Calculated properties

crystal; symmetry; case; measured; functional; remark; calculated band gap [eV]
Cs3RbAuI2Cl; Pm, #6; -; -; HSE06; -; 4.0
YZn2Al; Amm2, #38; -; -; PBEsol; -; 0.0
LaSF; P63/mmc, #194; -; LaSF (P4/nmm): optical gap = 2.8 eV (at an unstated temperature); HSE06; -; 2.9
La3FeGe; P4mm, #99; -; -; HSE06; -; 0.0
alpha-SnS; Pnma; +1% uniaxial strain along [001]; unstrained SnS (orthorhombic (GeS-type, Pnma)): band gap = 1.16 eV (single crystal, 20 K, x-polarised optical absorption); HISS; -; 1.5
N; C2/c, #15; +1% uniaxial strain along [001]; N2 (Pa-3): optical gap = 8.5 eV (film, 6 K, VUV absorption); r²SCAN+D3(BJ); -; 8.0
AlB3Sb2As2; Cm, #8; -; -; rSCAN; -; 0.0
GeSi3; R-3, #148; +0.5% uniaxial strain along [0001]; -; HSE06; doubtful; 0.3
Ti4PdPt3Ge4; P-43m; -; -; BEEF-vdW; -; 0.8
LaF2I; R-3m, #166; -; -; DD-RSH-CAM; -; 6.1
TiRu3C; Pm-3m, #221; on the lattice of ZrRu3C; -; PBEsol; -; 0.0
delta-Al3Ni2; P-3m1; -1% uniaxial strain along [11-20]; -; HISS; -; 0.0
Cs2Ge2O3; R-3m, #166; -; -; HSE06; -; 1.8
sinoite (Si2N2O); -; -; -; LDA; -; 5.0
ZrSn3S6Se2; R-3m, #166; on the lattice of TiSn3S6Se2; -; TASK; -; 1.2
AlBiO3; C2/m, #12; -1% biaxial strain in the (001) plane; -; r²SCAN+D4; -; 2.8
RuAl; P42/mmc, #131; -; RuAl (Pm-3m): band gap = 0 eV (metallic, no gap); HSE06; -; 0.0
BaCuTe2; I-4m2, #119; -; -; PBEsol; -; 0.0
LiNbO3-type ZnSnO3; R3c, #161; +0.75% uniaxial strain along [0001]; unstrained ZnSnO3 (R3c): band gap = 3.4 eV; PBEsol+D3(BJ); -; 1.3
chalcopyrite AgAlSe2; -; +2% uniaxial strain along [001], other dimensions held; unstrained AgAlSe2 (I-42d): band gap = 2.55 eV; HSE06; -; 2.3
Y2Se3; P21/m, #11; -; -; HISS; -; 2.4
InSbTe3; R3m, #160; -; -; optB88-vdW; -; 0.0
TiNiAl2; P4/mmm; -; -; HSE06; -; 0.0
As2SSe2; R-3m; +3% biaxial strain in the (0001) plane; unstrained As2SSe2 (amorphous): optical gap = 1.94 eV; HSE06+D3(BJ); -; 0.4